DFT results

Q: What does r2SCAN+U give for Cs2CuPuI6 in C2/m?
A: The average Bader charge of Cs is 0.86 e, the average Bader charge of Cu is 0.38 e, the average Bader charge of Pu is 1.77 e and the average Bader charge of I is -0.65 e.

Task: estimate the r2SCAN+rVV10 result for AsP3 in R3m.
Answer: effective hole mass parallel to the ab plane 3.2 m_0 and hole effective mass along c 0.19 m_0

Q: What does r2SCAN give for LaPdGeSi in Cmcm?
A: The average Bader charge of La is 1.54 e, the average Bader charge of Pd is -1.13 e, the average Bader charge of Ge is -0.72 e and the average Bader charge of Si is 0.30 e.

Task: estimate the r2SCAN result for Ni7As in Fm-3m.
Answer: average Bader charge of Ni 0.02 e and average Bader charge of As -0.15 e

Task: estimate the r2SCAN+rVV10 result for C14H14Cl2CuN2O2 in P-1.
Answer: m_e* 48.00 m_0

Q: What does r2SCAN+rVV10 give for Y2SnAs in Cmcm?
A: The Y 4d partial density of states at the Fermi level per eV per Y atom is 0.49, the Sn 5s partial density of states at the Fermi level per eV per Sn atom is 0.005, the Sn 5p partial density of states at the Fermi level per eV per Sn atom is 0.33, the As 4s partial density of states at the Fermi level per eV per As atom is 0.00 and the As 4p partial density of states at the Fermi level per eV per As atom is 0.044.

Task: estimate the r2SCAN result for CsLuNb6Cl18 in P-31c.
Answer: volume 24.9 Å³ per atom
Experimentally, it has a volume of 24.14 Å³/atom (diffraction).

Q: What does r2SCAN give for Cs4GeSiS6 in Cm?
A: The band gap E_g neglecting spin-orbit coupling (r2SCAN) is 2.96 eV.

Q: What does r2SCAN+U give for RbNiCr2O8 in P-3?
A: The number of 4p electrons per rubidium atom in filled states is 6.0, the occupied Rb 4p band center relative to the valence band maximum is -8.14 eV, the number of 3d electrons per nickel atom in filled states is 8.0, the occupied Ni 3d band center relative to the valence band maximum is -3.41 eV, the number of 3d electrons per chromium atom in filled states is 3.9 and the occupied Cr 3d band center relative to the valence band maximum is -3.77 eV.

Q: What does r2SCAN give for Hf5VRu4 in P4/mmm?
A: The V-site μ_spin magnitude (incl. SOC) is 2.36 μB.

Q: What does r2SCAN give for Ta14Pt in P42/mnm?
A: The formation energy per atom is -0.13 eV per atom.

Task: estimate the r2SCAN+rVV10 result for KTl2TbBr6 in R3 (remark: 4f levels left out).
Answer: theoretical minimum vertical gap between the valence and conduction bands 4.36 eV

Task: estimate the HSE06 result for C12H10O2S2 in P21/c.
Answer: theoretical bandgap energy 3.80 eV

Q: What does r2SCAN give for SrHgSn in P63mc?
A: The L* value is 85, the color coordinate a* is -2, the CIE b* is 5 and the chroma C* is 6.

Task: estimate the r2SCAN result for Ba2MgZn3Al4 in P-4m2.
Answer: bulk modulus B_0 49 GPa

Task: estimate the r2SCAN+rVV10 result for Rb2Y2SnS6 in C2/m.
Answer: first-neighbor distance r(Sn–S) 2.58 Å, first-neighbor distance r(Y–S) 2.74 Å and first-neighbor distance r(Rb–S) 3.30 Å

Task: estimate the r2SCAN result for Ti2PtAl in F-43m.
Answer: Ti 3d partial density of states at the Fermi level per eV per Ti atom 0.17, Pt 5d partial density of states at the Fermi level per eV per Pt atom 0.12 and Al 3p partial density of states at the Fermi level per eV per Al atom 0.039

Task: estimate the r2SCAN result for Ca3TiNb3N8 in R-3m.
Answer: Im ε_inter at ħω = 0.5 eV 6.7, Im ε_inter at ħω = 0.75 eV 1.2, Im ε_inter at ħω = 1 eV 1.9, Im ε_inter at ħω = 1.25 eV 0.55, Im ε_inter at ħω = 1.5 eV 0.37 and Im ε_inter at ħω = 2 eV 3.7

Task: estimate the r2SCAN+U result for CrIrSbO6 in P42nm.
Answer: E_VBM − E_VBM(opposite spin) 0.30 eV and CBM offset between the two spin channels 1.35 eV

Q: What does r2SCAN give for Zr2RuIr3Si4 in P-4m2?
A: The mean interband ε″ (800–2500 nm) is 28.

Task: estimate the r2SCAN result for NiPt12In3 in P4/mmm.
Answer: net magnetic moment μ 0.00 μB/atom

Task: estimate the r2SCAN result for LaAg6Al2 in P4/mmm.
Answer: unscreened Drude plasma energy 4.83 eV, minimum Drude plasma frequency over polarization directions 4.72 eV, lowest-energy plasmon 9.00 eV, −ε_1/ε_2 at 633 nm 0.76, solar absorptance of an opaque sample 29 % and visible light transmittance of a 10 nm film 29 %

Task: estimate the r2SCAN result for La6Rh3Pd in P21/m.
Answer: volume 29.2 Å³ per atom

Task: estimate the r2SCAN result for RbLiCrO4 in P63.
Answer: average Bader charge of Rb 0.90 e, average Bader charge of Li 0.90 e, average Bader charge of Cr 2.19 e and average Bader charge of O -1.00 e